Simulation summary

L12 TaCo3 (Pm-3m), -1.5% biaxial strain in the (110) plane by BLYP → volume 12.3 Å³/atom; vs expt.: unstrained TaCo3 (Pm-3m): volume 12.36 Å³/atom (diffraction)
titanium dioxide (P3₂21, trigonal), (0001)-plane biaxial strain: +1.6%, cell clamped out of plane by GFN1-xTB (tight binding) (remark: without LO-TO splitting) → highest zone-center phonon frequency 805 cm-1; vs expt.: unstrained TiO2 (rutile, P42/mnm): highest zone-centre phonon 826 cm⁻¹ (Raman)